DFT results

Task: estimate the MACE-MPA-0 (machine-learned potential) result for Pb₂SbNbO₆ (space group Pmm2, no. 25) (remark: doubtful: it includes the strain energy of another functional's geometry).
Answer: formation energy from the elements -1.75 eV per atom

Q: What does GFN1-xTB (tight binding) give for Sn3Si (space group R3m)?
A: The mean atomic volume is 30.7 A^3/atom.

Task: estimate the r2SCAN+rVV10 result for Hg₃SeTe₂ (space group P3m1, no. 156) (uniaxial [0001] strain of -3.6%).
Answer: mean atomic volume 32.6 A^3/atom

Q: What does DFT-PBE give for Ruddlesden-Popper PbBa₂O₄ (remark: doubtful)?
A: The minimum first-shell distance around Ba is 2.544 Å and the distance from barium to the furthest atom in its first coordination sphere is 2.544 Å.

Q: What does DFT-PBE give for Hf₂BiKS₆ (space group P4/mmm, no. 123) (remark: doubtful: the gap is so narrow that the bands may be inverted)?
A: The orientationally averaged effective hole mass (harmonic average) is 0.634 m_0.

Q: What does DFT-PBEsol give for Pb2TiMnO6 (space group P4/mmm)?
A: The mean atomic volume is 11.6 A^3/atom.

Task: estimate the PBE+D3 result for Sb₂Te₃ (space group R3̄m, no. 166) (external pressure of 2 GPa).
Answer: mean atomic volume 31.3 A^3/atom
Experiment gives Sb2Te3 (R-3m) at ambient pressure a volume of 31.97 Å³/atom (302 K, diffraction).

Q: What does DFT-PBE give for CoMo₂S₄ (space group C2/m, no. 12) (-1.5% isotropic strain within the (010) plane)?
A: The mean density of states in a window of roughly ±0.2 eV centred on E_F is 0.546 states/eV per atom, the strain-induced change in total energy is 5.865 meV per atom and the mean in-plane stress (negative in compression) is -3.891 GPa.

Q: What does PBE+D3(BJ) give for Cd₇S₂Se₅ (space group R3m, no. 160) (remark: doubtful: it includes the strain energy of another functional's geometry)?
A: The formation energy from the elements is -0.57 eV per atom.

Q: What does DFT-PBEsol give for GeCoSi (space group F4̄3m, no. 216)?
A: The min. optical phonon freq. at Γ (imag. as negative) is 240.4 1/cm.

Task: estimate the PET-OMat-S (machine-learned potential) result for Nb₆MoN₇ (space group R3̄m, no. 166).
Answer: formation energy from the elements -0.79 eV per atom

Task: estimate the DFT-r2SCAN result for AuIr (space group Pm3̄m, no. 221).
Answer: mean atomic volume 16.0 A^3/atom

Q: What does DFT-PBEsol give for otavite (CdCO3) (space group R-3c) (+4.5% biaxial strain in the (0001) plane)?
A: The min. optical phonon freq. at Γ (imag. as negative) is 99.09 1/cm, the orientationally averaged electronic relative permittivity ε_r,∞ is 3.495, the orientationally averaged refractive index in the long-wavelength limit is 1.869 and the optical anisotropy Δn (n_e − n_o) is -0.312.
When unstrained CdCO3 (calcite type, R-3c) is measured, the refractive index is 1.828 (at 589 nm, in the basal plane).

Task: estimate the MACE-MPA-0 (machine-learned potential) result for TiSnSr₂O₆ (space group P4/mmm, no. 123).
Answer: mean atomic volume 13.0 A^3/atom

Q: What does PBE+D3(BJ) give for MoSeTe (space group P6̄m2, no. 187) ((0001) biaxial strain, ε_∥ = -2.25%, ε_⊥ = 0)?
A: The min. optical phonon freq. at Γ (imag. as negative) is 34.68 1/cm.

Task: estimate the PET-MAD-S 1.6 (machine-learned potential) result for SnGeO₄ (space group Cmmm, no. 65) (+0.5% isotropic strain within the (001) plane).
Answer: strain-induced change in total energy 0.599 meV per atom and mean in-plane stress (negative in compression) 1.779 GPa

Q: What does DFT-PBEsol give for VTaO₅ (space group P2₁/m, no. 11) (applied [100]–[010] shear of +2.25%) (remark: doubtful)?
A: The m_e* is 3.66 m_0.

Q: What does DFT-PBEsol give for TiCuCsN₂ (space group P4̄m2, no. 115)?
A: The mean atomic volume is 17.3 A^3/atom.

Q: What does HSE06@PBE give for Al₂PAs (space group P3m1, no. 156) (uniaxial [0001] strain of +1%)?
A: The calculated electronic band gap is 1.88 eV.

Q: What does rev-vdW-DF2 give for CsCl-type AlPt?
A: The mean atomic volume is 14.6 A^3/atom.

Task: estimate the PBE+U result for La3Fe5TiO14 (space group P321).
Answer: highest spin magnetic moment among all atomic sites 4.230 Bohr magnetons

Task: estimate the DFT-PBEsol result for Ga₃Tl₅ (space group C2/m, no. 12).
Answer: formation energy from the elements 0.11 eV per atom

Q: What does DFT-PBEsol give for NiRu (space group P4/mmm, no. 123) (remark: without LO-TO splitting)?
A: The top zone-centre optical mode is 242 1/cm.

Task: estimate the MS2 result for BiSb (space group P6₃/mmc, no. 194).
Answer: formation energy from the elements 0.08 eV per atom